DFT results

MACE-MPA-0 (machine-learned potential) run on rutile tin dioxide, +3% [001] uniaxial strain finished: lowest zone-center optical phonon frequency (negative if imaginary) = 117.0 1/cm
DFT (r2SCAN) run on HfWO5 in I4mm finished: V/N = 19.2 Å^3/atom
PBE+D3(BJ) run on CdZnO2 in P3m1, +2.4% biaxial strain in the (0001) plane finished: lowest zone-center optical phonon frequency (negative if imaginary) = 66.00 1/cm
GFN1-xTB (tight binding) run on InAl5P6 in P3m1 finished: G_VRH = 31.44 GPa, Hill Young's modulus E_H = 81.99 GPa, elastic stiffness coefficient c11 = 114.7 GPa, elastic stiffness coefficient c12 = 51.78 GPa, elastic stiffness coefficient c13 = 40.59 GPa, elastic stiffness coefficient c33 = 131.8 GPa
PET-OMat-S (machine-learned potential) run on RuIrCo in Imm2, -2.4% uniaxial strain along [001], other dimensions held finished: E_strain = 12.94 meV per atom, uniaxial normal stress (compression negative) = -14.04 GPa
GFN1-xTB (tight binding) run on ZrTi3O8 in Cm, ε_biax = +0.8% in the (100) plane (remark: doubtful) finished: conduction-band effective mass = 3.23 m_0
DFT-PBEsol run on rock-salt silver fluoride in Fm-3m, -1.2% [001] uniaxial strain finished: mean carrier speed at the Fermi energy = 2.264 10⁵ m/s
DFT-PBEsol run on wurtzite beryllium selenide, ε_biax = -1.5% in the (0001) plane finished: V/N = 16.5 Å^3/atom
rigid-ion Morse (force field) run on Cr3FeO6 in R3 finished: bulk modulus = 235 GPa
DFT-PBEsol run on CuBiOTe in P4/nmm, +1% biaxial strain in the (001) plane (remark: doubtful) finished: D(E) averaged from about 0.2 eV below to about 0.2 eV above E_F = 0.106 states/eV per atom
PET-OMat-S (machine-learned potential) run on A15 V3Sn, ε_biax = +1% in the (001) plane finished: E_strain = 1.178 meV per atom, average in-plane stress (tensile positive) = 1.271 GPa
DFT-PBE run on Cs2KInI6 in Fm-3m, +2.4% biaxial strain in the (001) plane finished: E_strain = 5.752 meV per atom, average in-plane stress (tensile positive) = 0.754 GPa
PET-OMat-S (machine-learned potential) run on TiO2 (titanium dioxide) in Pnma finished: V/N = 17.2 Å^3/atom [observed: TiO2 (P42/mnm): volume 10.41 Å³/atom (diffraction)]
SCAN run on In3GaAsSb3 in Pmm2 finished: theoretical bandgap = 0.00 eV
DFT-PBEsol run on GdYGe2 in Amm2, +0.5% biaxial strain in the (100) plane finished: net spin moment = 1.79 μB/atom
PET-OMat-S (machine-learned potential) run on C2Ge5Si5 in P3m1 (remark: without LO-TO splitting) finished: top zone-centre optical mode = 812 1/cm
revPBE run on WTa3O8 in Cmmm, +3% biaxial strain in the (001) plane, other dimensions held finished: D(E) averaged from about 0.4 eV below to about 0.4 eV above E_F = 0.441 states/eV per atom
DFT-PBE run on WSSe in P-3m1, P-3m1 order with 10% unlike pairs (remark: doubtful: it includes the strain energy of another functional's geometry) finished: E − E(P3m1 ordering) = -0.660 meV per atom
DFT-PBEsol run on HfZrSnSiO8 in Pmmm finished: conduction-band effective mass = 0.48 m_0
GFN1-xTB (tight binding) run on wurtzite GaN in P63mc finished: elastic stiffness coefficient c44 = 42.48 GPa, polycrystalline Poisson's ratio ν (Hill average) = 0.270, estimated Vickers hardness (empirical correlation) = 7.990 GPa, longitudinal sound velocity v_l (polycrystalline) = 5.598 km/s, polycrystalline transverse sound velocity = 3.140 km/s, Debye temperature derived from elastic moduli = 443.0 K [observed: C44 105 GPa (298 K), Poisson's ratio 0.18 (single crystal, 298 K), Knoop hardness 10.8 GPa (wurtzite, 300 K), longitudinal speed of sound 7.799 km/s (single crystal, average of measured single-crystal elastic constants), transverse speed of sound 4.44 km/s (from the single-crystal elastic constants), Debye temperature 600 K (wurtzite)]
Stillinger-Weber (force field) run on Hg4SeTe3 in P-43m, uniaxial strain ∥ [111]: -3.6%, transverse dimensions constant finished: lowest zone-center optical phonon frequency (negative if imaginary) = 51.58 1/cm
DFT (r2SCAN) run on HfIn in Pm-3m finished: D(E) averaged from about 0.2 eV below to about 0.2 eV above E_F = 1.106 states/eV per atom, mean carrier speed at the Fermi energy = 4.194 10⁵ m/s
PBE+D3 run on In5Sn in C2/m, ε_biax = +1.5% in the (010) plane finished: D(E) averaged from about 0.2 eV below to about 0.2 eV above E_F = 0.486 states/eV per atom
PET-OMAD-S+D3(BJ) (machine-learned potential) run on 1T-SnSSe, P = 0.5 GPa finished: V/N = 22.0 Å^3/atom